| Compound | Symmetry | System | experimental value | Method | Result |
|---|---|---|---|---|---|
| TaMo2W3Al2 | C2 | -0.5% biaxial strain in the (001) plane | - | PET-OMat-S (machine-learned potential) | volume 15.7 Å³/atom |
| In2GaP2As | Cm | - | - | PET-MAD-S 1.6 (machine-learned potential) | elastic Debye temperature θD 303.0 K |
| C10H14MgN4O8 | No. 2 | (001) biaxial strain, ε = -1.5% | unstrained C10H14MgN4O8 (P-1): volume = 9.69 Å³/atom (293 K, diffraction) | rVV10 | volume 9.1 Å³/atom |
| orthorhombic tridymite (SiO2) | C2221 | +1% uniaxial strain along [100] | SiO2 (amorphous): electron mass = 0.5 m_e (film, tunnelling effective mass, thermally grown thin oxide, Fowler-Nordheim tunnelling) | PBEsol | electron band mass 0.56 m_0 |
| Sm2Cu2In | No. 65 | fixed Sm2Ni2In cell | - | SOGGA11 | net magnetization 2.31 μB/atom |
| Sc5Cu4Al | P4/mmm | - | - | SG4 | mean density of states in a window of roughly ±0.2 eV centred on EF 0.709 states/eV per atom |
| cadmium germanium phosphide chalcopyrite | - | (001) biaxial strain, ε = +4.5% | unstrained CdGeP2 (chalcopyrite, I-42d): band gap = 1.8 eV (298 K) | TASK | calculated energy gap 1.51 eV |
| Sc3Ti5N8 | No. 166 | - | - | MACE-MPA-0 (machine-learned potential) | single-crystal elastic constant C44 172.5 GPa; ν (Hill average) 0.216; longitudinal wave velocity of the polycrystalline aggregate 9.706 km/s; S-wave velocity of the polycrystalline material 5.839 km/s; elastic Debye temperature θD 885.2 K |
| La2Ni4Sb2CN | No. 12 | +1.5% axial strain in the [010] direction | - | HSE06 | calculated energy gap 0.00 eV |
| Fe3PdNi12 | No. 123 | - | - | r²SCAN | net magnetization 1.13 μB/atom |
| Ru3Ga | Fm-3m | - | - | PBEsol | frequency of the lowest Γ-point optical mode (negative values denote imaginary frequencies) 182.9 cm⁻¹ |
| Y2O2Te | I4/mmm | - | - | vdW-DF-cx | electron band mass 2.00 m_0 |